Computed values

tetragonal CrCuSr<sub>2</sub>O<sub>3</sub>S in P4/nmm / r²SCAN+rVV10 / compression modulus 109 GPa
monoclinic SrLaO<sub>4</sub> in Cm / r²SCAN+rVV10 / ρ 4.94 g/cm3 / formation energy with respect to competing phases 103 meV atom⁻¹ / cohesive energy per atom 5.51 eV per atom
In2(CN2)3 in R-3c / r²SCAN+rVV10 / ΔH<sub>f</sub> -0.1 eV per atom
tetragonal ordered Mg<sub>0.5</sub>Hg<sub>0.25</sub>Zn<sub>0.25</sub>Se in I-42m, (110) surface / HSE06, as a correction to r²SCAN+rVV10 (remark: from the mean of two faces 0.4 eV apart) / E<sub>vac</sub> − E<sub>VBM</sub> (HSE06) 6.48 eV / electron affinity χ calculated with HSE06 4.35 eV
orthorhombic FeSrSbO<sub>5</sub> in Pbam / r2SCAN / mean atomic volume 13 Å3/atom
CaNi5Si3 in Pnma / r2SCAN / ρ 6.00 g/cm3 / formation energy with respect to competing phases 12 meV atom⁻¹ / cohesive energy per atom 4.96 eV per atom / density of states at the Fermi level 0.44 per eV per atom
monoclinic MoHf<sub>7</sub>Mg<sub>16</sub>O<sub>32</sub> in C2/m, (11-2) surface / r2SCAN / E<sub>surf</sub> 1.1 J m-2
Cd2In2O5 in R3m, (11-20) surface / r2SCAN / E<sub>surf</sub> 0.9 J m-2
monoclinic trisilver tetroxide (Ag<sub>3</sub>O<sub>4</sub>) in P2<sub>1</sub>/c / r2SCAN / mean atomic volume 13 Å3/atom; vs lab value: volume 12.84 Å³/atom (diffraction)
rhombohedral Ti<sub>2</sub>F in R-3m / r2SCAN / mean atomic volume 13 Å3/atom
beta-niobium hemicarbide / PBEsol / computed bandgap energy 0.0 eV; vs lab value: NbC0.5 (alloy, orthorhombic): band gap 0 eV (a metal, no gap)
rhombohedral Bi<sub>2</sub>Ag<sub>3</sub>Cs<sub>3</sub> in R-3m / r²SCAN+rVV10 / ρ 6.34 g/cm3 / formation energy with respect to competing phases 15 meV atom⁻¹ / cohesive energy per atom 2.45 eV per atom